Q: What does MACE-MPA-0 (machine-learned potential) give for the Rh-Co compound RhCo (P6$_3$/mmc)?
A: The C$_{44}$ is 106.3 GPa.

Q: What does GGA-PBEsol give for a beta-Ge$_3$N$_4$(0001) slab (film 6.2 angstroms in thickness) (remark: doubtful: it includes the strain energy of another functional's geometry)?
A: The surface energy σ is 2.0 J m⁻².

Q: What does revPBE+D3(BJ) give for Pb substituting for Al (3-fold site) in GaAlNP (P3m1) (1 in 8)?
A: The calculated HOMO-LUMO energy gap ΔE$_{HL}$ is 0.000 eV.

Q: What does r²SCAN give for the (100) surface of Co-Cu compound CoCu (C2/m) (film 12.1 angstroms in thickness)?
A: The workfunction is 4.9 eV.

Task: estimate the GGA-PBE result for a (111) film of NiSi$_2$ (nickel silicide) (approximately 12 Å thick).
Answer: calculated band-gap energy 0.0 eV

Q: What does EAM (force field) give for Ag (R-3m)?
A: The atomic volume is 17 Å³ per atom.
In experiments on Ag (Fm-3m), the volume is 17.05 Å³/atom (293 K, diffraction).

Q: What does revPBE give for a CuPt-ordered Ga$_2$AsSb(11$\bar{2}$0) slab (film 4.2 angstroms in thickness)?
A: The conduction band minimum below the vacuum level is 3.4 eV.

Q: What does GGA-PBE give for the (100) surface of Co-Fe compound CoFe (Cmmm) (film 8.5 angstroms in thickness)?
A: The workfunction is 4.0 eV.

Task: estimate the GGA-PBEsol result for the (010) surface of Ru-Rh-Co-Al compound RuRhCoAl$_3$ (Amm2) (film 10.3 angstroms in thickness).
Answer: DOS within ~0.2 eV of E$_F$ 0.531 states/eV per atom

Q: What does LDA give for Au substituting for Pd in PdS2 (Pbca) (25% Au)?
A: The DOS within ~0.4 eV of E$_F$ is 0.382 states/eV per atom.

Task: estimate the PET-OMAD-S (machine-learned potential) result for NaAlSSe (R3m).
Answer: bulk elastic modulus 54 GPa

Q: What does PET-OMAD-S (machine-learned potential) give for CdAsP (I212121)?
A: The heat of formation is -0.1 eV atom⁻¹.